First-principles data

Formula  Symmetry  Case  Method  Driving force to decompose in water at pH 7 and 1.23 V [eV per atom]  Share of its atoms other than O and H that dissolve or leave as gas at pH 7 and 1.23 V [%]  Volume of the solids with oxygen that it turns into at pH 7 and 1.23 V, over its own
Na5O4H3  Cm  pH: 7  a Pourbaix diagram (r2SCAN, with tabulated energies of ions and oxides)  0.66  100  0.0
Pt7AuO16  P-1  pH: 7  a Pourbaix diagram (r2SCAN, with tabulated energies of ions and oxides)  0.07  0.0  0.9
Tl2Re3Se6  C2/c  pH: 7  a Pourbaix diagram (r2SCAN, with tabulated energies of ions and oxides)  3.47  82  0.3